DFT results

ordered Cs$_{0.5}$Rb$_{0.5}$PbBr$_{3}$ (P4/mmm, #123), shear strain of +3.6% between the [110] and [001] directions
functional: HSE06 hybrid DFT
calculated band gap: 2.3 eV

CdSiP$_{2}$ (I$\bar{4}$2d, #122)
functional: r2SCAN meta-GGA
lattice constant a: 5.693 Å
lattice constant c: 10.47 Å
density: 3.962 g/cm³
mean distance to the nearest neighbour: 2.332 Å
experiment: a = 5.678 Å, density = 4 g/cm³ (chalcopyrite)

Fe6PtPd (C2/m), C2/m order
functional: MACE-MPA-0 (machine-learned potential)
volume: 13 Å³/atom

hafnium tin telluride HfSn$_{2}$Te$_{6}$, two-dimensional crystal
functional: PET-OMAD-S (machine-learned potential)
formation energy: -0.3 eV/atom

sodium aluminum hydride Na$_{2}$AlH$_{5}$ (P4/mmm, #123)
functional: DFT (PBEsol)
mean electron effective mass: 0.43 m_e

silver cadmium aluminum telluride AgCd$_{2}$AlTe$_{4}$ (I$\bar{4}$2m, #121)
functional: DFT-LDA
hole mass (harmonic mean over directions): 0.196 m_e

iron selenide Fe$_{3}$Se (Cmcm, #63)
functional: MACE-MPA-0 (machine-learned potential)
shear modulus (Hill average): 30.92 GPa
Young's modulus (Hill average): 82.64 GPa
Poisson's ratio (Hill average): 0.336
longitudinal speed of sound in a polycrystal: 3.998 km/s
transverse speed of sound in a polycrystal: 1.985 km/s
elastic Debye temperature: 281.8 K

zirconium ruthenium silicide Zr$_{6}$RuSi$_{2}$ (P$\bar{6}$2m, #189), at the lattice parameters of Zr$_{6}$RuGa$_{2}$
functional: SevenNet-l3i5 (machine-learned potential)
bulk modulus: 100 GPa

KBe$_{4}$As$_{2}$P (C2/m, #12)
functional: TM
formation energy: -0.2 eV/atom

ordered Cs$_{0.5}$K$_{0.25}$Rb$_{0.25}$Mg$_{0.5}$Cd$_{0.5}$Sb (Fmm2, #42), [100] axis strained uniaxially by +1.2%
functional: r2SCAN meta-GGA
hole mass (harmonic mean over directions): 0.419 m_e
energy relative to the unstrained cell: 0.676 meV/atom
uniaxial stress, positive in tension: 0.506 GPa

Ta$_{5}$Al intermetallic (Cmmm, #65)
functional: MACE-MPA-0 (machine-learned potential)
bulk modulus: 186 GPa

MnGe (P6/mmm), spins ferromagnetic
functional: HSE06 hybrid DFT
density of states within about 0.4 eV of the Fermi level: 0.381 states/eV per atom
spin polarisation near the Fermi level: -13.18 %
largest spin moment on one atom: 4.126 μB
experiment: MnGe (B20 cubic, P213): ordered moment = 1.83 μB (for Mn, 10 K, neutron powder diffraction)

K2Li2MoO4 (C2/m)
functional: CHGNet 0.3.0 (machine-learned potential)
remark: without LO-TO splitting
highest zone-center phonon frequency: 549 cm-1

AuIn$_{2}$ intermetallic (Pnma, #62), biaxially strained by -0.8% in the (100) plane
functional: DFT (PBEsol)
volume: 22 Å³/atom
experiment: unstrained AuIn2 (Fm-3m): volume = 22.91 Å³/atom (diffraction)

Co2NiCuAl4 (Amm2)
functional: r2SCAN meta-GGA
density of states within about 0.2 eV of the Fermi level: 0.459 states/eV per atom
shear modulus (Hill average): 89.79 GPa
Young's modulus (Hill average): 230.2 GPa
Poisson's ratio (Hill average): 0.282
longitudinal speed of sound in a polycrystal: 6.942 km/s
transverse speed of sound in a polycrystal: 3.826 km/s

cubic inverse perovskite Sr$_{3}$SiO
functional: DFT-LDA
volume: 24 Å³/atom
experiment: Sr3SiO (Pnma): volume = 25.54 Å³/atom (diffraction)

CdZnS2 (Amm2)
functional: OFR2
median energy of the optical transitions: 4.995 eV

calcium iron palladium silicide CaFePdSi$_{2}$ (I$\bar{4}$m2, #119)
functional: r2SCAN meta-GGA
density of states within about 0.2 eV of the Fermi level: 0.383 states/eV per atom

Ba5SrLa2In8 (I4/mmm)
functional: r2SCAN meta-GGA
lattice constant a: 5.885 Å
lattice constant c: 33.29 Å
density: 5.675 g/cm³
mean distance to the nearest neighbour: 3.539 Å
shortest distance from Ba to its first shell of neighbours: 3.564 Å
longest distance from Ba to its first shell of neighbours: 4.323 Å

scandium manganese arsenide Sc$_{6}$MnAs$_{2}$ (P$\bar{6}$2m, #189)
functional: r2SCAN+rVV10
density of states within about 0.2 eV of the Fermi level: 0.665 states/eV per atom

tetragonal TiRh
functional: mBEEF
volume: 15 Å³/atom
experiment: volume = 14.60 Å³/atom (diffraction)

Hf2Mn3Co (R-3m)
functional: PET-OMat-S (machine-learned potential)
elastic constant C44: 68.06 GPa
Poisson's ratio (Hill average): 0.360
longitudinal speed of sound in a polycrystal: 4.521 km/s
transverse speed of sound in a polycrystal: 2.114 km/s
elastic Debye temperature: 294.9 K

Cu3Ni (P63/mmc), on the lattice of Cu3Al
functional: r2SCAN meta-GGA
density of states within about 0.2 eV of the Fermi level: 0.493 states/eV per atom

P4SO6 (P21/c)
functional: r2SCAN+D3(BJ)
volume: 16 Å³/atom